Sc$_{8}$Se$_{5}$Te$_{7}$ [P1, triclinic] by r2SCAN meta-GGA -> cell volume per atom 28 A^3/atom
CoGe$_{2}$Ti [P4/nmm, tetragonal] by PET-OMat-S (machine-learned potential) -> cell volume per atom 15 A^3/atom
Cu$_{4}$LiNi$_{7}$ [Pmm2, orthorhombic] by r2SCAN meta-GGA -> cell volume per atom 11 A^3/atom
YLu3As2SbBi [Pm] by PET-OMat-S (machine-learned potential) -> cell volume per atom 26 A^3/atom
Mn2Pd3Au6 [C2/m] by PET-OMat-S (machine-learned potential) -> cell volume per atom 17 A^3/atom
Al$_{3}$CoNi$_{2}$Ru$_{2}$ [R3m, rhombohedral] by SevenNet-0 (machine-learned potential) -> cell volume per atom 13 A^3/atom
Ag$_{2}$Au$_{3}$BiIn$_{2}$ [Fmmm, orthorhombic] by HISS -> cell volume per atom 20 A^3/atom
PtZnCo7 [Imm2] by DFT (PBEsol) -> cell volume per atom 11 A^3/atom
Al$_{5}$P$_{4}$Sb [Imm2, orthorhombic] by MACE-MPA-0 (machine-learned potential) -> cell volume per atom 22 A^3/atom
CaAuAlGe [R3m] by DFT (PBEsol) -> cell volume per atom 21 A^3/atom
C$_{4}$HfMo$_{2}$N$_{2}$Ti$_{3}$ [C2, monoclinic] by MACE-MPA-0 (machine-learned potential) -> cell volume per atom 10 A^3/atom
AsFeTa [P$\bar{6}$2m, hexagonal] by DFT (PBEsol) -> cell volume per atom 14 A^3/atom
IrSb$_{2}$Sc$_{6}$ [P$\bar{6}$2m, hexagonal] by r2SCAN meta-GGA -> cell volume per atom 22 A^3/atom
BaCaMo$_{2}$O$_{8}$ [I$\bar{4}$, tetragonal] by r2SCAN meta-GGA -> cell volume per atom 15 A^3/atom
rutile tungsten dioxide by DFT (PBEsol) -> cell volume per atom 11 A^3/atom [measured: WO2 (P21/c): volume = 11.09 Å³/atom (diffraction)]
Ge$_{2}$NiPtSi$_{2}$Zr$_{4}$ [Cm, monoclinic] by DFT (PBEsol) -> cell volume per atom 17 A^3/atom
Fe$_{2}$TiZn$_{20}$ [Fd$\bar{3}$m, cubic] by HSE06 hybrid DFT -> cell volume per atom 14 A^3/atom
GaIn$_{5}$Y$_{6}$ [Cmmm, orthorhombic] by DFT (PBEsol) -> cell volume per atom 25 A^3/atom
NpSb [Fm-3m] by r2SCAN meta-GGA -> cell volume per atom 31 A^3/atom [measured: volume = 30.58 Å³/atom (diffraction)]
CoF$_{6}$MgNa$_{2}$ [R3, rhombohedral] by r2SCAN meta-GGA -> cell volume per atom 12 A^3/atom
GaAl4P2As3 [Imm2] by MACE-MPA-0 (machine-learned potential) -> cell volume per atom 22 A^3/atom
strontium yttrium tantalate [I4/m, tetragonal] by r2SCAN meta-GGA -> cell volume per atom 14 A^3/atom [measured: Sr2YTaO6 (P21/c): volume = 14.04 Å³/atom (293 K, diffraction)]
BaB6 [Pm-3m] by PET-OMat-S (machine-learned potential) -> cell volume per atom 11 A^3/atom [measured: volume = 11.11 Å³/atom (diffraction)]
Cr2AsPS8 [Cm] by SCAN+rVV10 -> cell volume per atom 21 A^3/atom